{"compound": "PbSnSeTe", "space_group": "R3m", "system": "Bi_Te, 1 in every 7 substituted", "method": "PBEsol", "cell parameter a [Å]": 4.377, "average of the 6 shortest interatomic distances from the doping site [Å]": 3.124}
{"compound": "TiSnS3Se", "space_group": "P3m1", "method": "PBE+D3(BJ)", "cell parameter a [Å]": 3.573, "unit-cell edge length c [Å]": 11.46}
{"compound": "MnFe2Pt4Ni5", "space_group": "P4mm", "system": "Au substituting for Ni (next to 4 Fe, 4 Ni and 4 Pt), 20% Au", "method": "PBEsol", "cell parameter a [Å]": 3.798, "unit-cell edge length c [Å]": 10.82, "average of the 12 shortest interatomic distances from the doping site [Å]": 2.676, "relative change in volume per atom [%]": 4.390}
{"compound": "In2AlGaSb3As", "space_group": "P1", "system": "Sn substituting for In (next to 1 As and 3 Sb), 1 in 8", "method": "r²SCAN", "cell parameter a [Å]": 4.428, "lattice parameter b [Å]": 7.654, "unit-cell edge length c [Å]": 7.660, "average of the 4 shortest interatomic distances from the doping site [Å]": 2.795, "relative change in volume per atom [%]": 1.021}
{"compound": "AuH4CoO4", "space_group": "P-1", "method": "rVV10", "cell parameter a [Å]": 2.859, "lattice parameter b [Å]": 5.468, "unit-cell edge length c [Å]": 7.084, "ρ [g/cm3]": 5.389, "mean nearest-neighbour distance [Å]": 1.189, "average spacing between adjacent layers [Å]": 4.905}
{"compound": "scandium indium aluminum nitride (Sc3InAlN5)", "space_group": "Imm2", "method": "r²SCAN", "cell parameter a [Å]": 3.140, "lattice parameter b [Å]": 4.501, "unit-cell edge length c [Å]": 15.76, "ρ [g/cm3]": 5.172, "mean nearest-neighbour distance [Å]": 2.182, "mean Sc–neighbor distance (6 nearest neighbors) [Å]": 2.236}
{"compound": "indium gallium nitride (InGaN2)", "space_group": "Cm", "method": "PBEsol", "cell parameter a [Å]": 12.33, "lattice parameter b [Å]": 3.347, "unit-cell edge length c [Å]": 5.840, "ρ [g/cm3]": 6.622, "mean nearest-neighbour distance [Å]": 1.999, "conventional-cell β [deg]": 117.8}
{"compound": "zirconium germanide (ZrGe2)", "space_group": "Cmcm", "method": "PBEsol", "cell parameter a [Å]": 3.791, "lattice parameter b [Å]": 14.90, "unit-cell edge length c [Å]": 3.768, "ρ [g/cm3]": 7.380, "mean nearest-neighbour distance [Å]": 2.673, "shortest interatomic distance [Å]": 2.590, "expt.": "a = 3.789, b = 14.975, c = 3.761 Å (cell quoted from the structure determination in Acta Cryst. 10, on the paper's own axes)"}
{"compound": "MoAs2", "space_group": "C2/m", "method": "r²SCAN", "cell parameter a [Å]": 9.073, "lattice parameter b [Å]": 3.327, "unit-cell edge length c [Å]": 7.744, "ρ [g/cm3]": 8.014, "mean nearest-neighbour distance [Å]": 2.545, "conventional-cell β [deg]": 119.4, "expt.": "a = 9.062, b = 3.296, c = 7.715 Å (monoclinic OsGe2-type, C12/m1 setting, powder XRD, on the paper's own axes)"}
{"compound": "indium aluminum nitride (In5AlN6)", "space_group": "Cm", "system": "Sn_In (site 4 of 5), 1 in every 15 substituted", "method": "PBEsol", "cell parameter a [Å]": 12.78, "lattice parameter b [Å]": 3.458, "unit-cell edge length c [Å]": 8.228, "average of the 4 shortest interatomic distances from the doping site [Å]": 2.102, "relative change in volume per atom [%]": 0.442}
{"compound": "yttrium tantalum niobium oxide (Y2TaNbO8)", "space_group": "C2", "method": "PBE", "cell parameter a [Å]": 7.065, "lattice parameter b [Å]": 11.07, "unit-cell edge length c [Å]": 5.104, "conventional-cell β [deg]": 131.1}
{"compound": "TiSiO4", "space_group": "I-4", "method": "PBE", "cell parameter a [Å]": 5.637, "unit-cell edge length c [Å]": 7.973}
{"compound": "2H-WS2", "space_group": "P6_3/mmc", "system": "P_S, 1 in every 16 substituted", "method": "rev-vdW-DF2", "cell parameter a [Å]": 3.183, "unit-cell edge length c [Å]": 12.20, "average of the 3 shortest interatomic distances from the doping site [Å]": 2.425, "relative change in volume per atom [%]": -0.740}
{"compound": "intermetallic YAg2", "space_group": "I4/mmm", "system": "Sc_Y, 1 in every 9 substituted", "method": "LDA", "cell parameter a [Å]": 3.615, "unit-cell edge length c [Å]": 8.965, "average of the 10 shortest interatomic distances from the doping site [Å]": 2.922, "relative change in volume per atom [%]": -1.292}
{"compound": "TaVC2", "space_group": "R-3m", "method": "PBEsol", "cell parameter a [Å]": 3.049, "unit-cell edge length c [Å]": 14.74}
{"compound": "rock-salt NaF", "space_group": "Fm-3m", "method": "PBEsol", "cell parameter a [Å]": 4.628, "ρ [g/cm3]": 2.813, "mean nearest-neighbour distance [Å]": 2.314, "mean F–neighbor distance (6 nearest neighbors) [Å]": 2.314, "expt.": "a = 4.62 Å (298 K), density 2.79 g/cm³ (cubic, single crystal, 298 K)"}
{"compound": "spinel ZnCr2S4", "method": "PBE", "cell parameter a [Å]": 10.03, "ρ [g/cm3]": 3.914, "mean nearest-neighbour distance [Å]": 2.370, "mean Zn–neighbor distance (4 nearest neighbors) [Å]": 2.356, "expt.": "a = 9.94 Å (H1_1 (spinel type), diffraction), density 4.045 g/cm³ (kalininite, spinel, natural mineral with minor Cu, V and Sb, calculated from X-ray cell)"}
{"compound": "rutile TiO2", "space_group": "P42/mnm", "system": "W substituting for Ti, 1 in 8", "method": "PBEsol", "cell parameter a [Å]": 4.629, "unit-cell edge length c [Å]": 2.943, "average of the 6 shortest interatomic distances from the doping site [Å]": 1.948, "relative change in volume per atom [%]": 1.521}
{"compound": "platinum palladium nickel silicide (PtPd2NiSi4)", "space_group": "P4mm", "system": "-2.4% biaxial strain in the (001) plane", "method": "PBEsol", "cell parameter a [Å]": 3.232, "unit-cell edge length c [Å]": 10.02}
{"compound": "SnSi3Ge4", "space_group": "C2", "system": "Sb_Si (site 3 of 3), 1 in every 12 substituted", "method": "PBEsol", "cell parameter a [Å]": 8.168, "lattice parameter b [Å]": 22.61, "unit-cell edge length c [Å]": 5.750, "average of the 4 shortest interatomic distances from the doping site [Å]": 2.639, "relative change in volume per atom [%]": 2.407}
{"compound": "barium tantalum oxide (BaTaO3)", "space_group": "Pm-3m", "method": "PBEsol", "cell parameter a [Å]": 4.083, "ρ [g/cm3]": 8.937, "mean nearest-neighbour distance [Å]": 2.211, "mean Ta–neighbor distance (6 nearest neighbors) [Å]": 2.041}
{"compound": "Zn6S2SeTe3", "space_group": "P3m1", "method": "r²SCAN", "cell parameter a [Å]": 4.101, "unit-cell edge length c [Å]": 20.19}
{"compound": "B12P6As3BiSb2", "space_group": "Pm", "method": "r²SCAN", "cell parameter a [Å]": 5.878, "lattice parameter b [Å]": 6.770, "unit-cell edge length c [Å]": 8.292}
{"compound": "yttrium niobium silicide (YNbSi4)", "space_group": "C2", "system": "Ta_Nb, 1 in every 5 substituted", "method": "PBEsol", "cell parameter a [Å]": 3.638, "lattice parameter b [Å]": 15.19, "unit-cell edge length c [Å]": 3.642, "average of the 10 shortest interatomic distances from the doping site [Å]": 2.712, "relative change in volume per atom [%]": -0.036}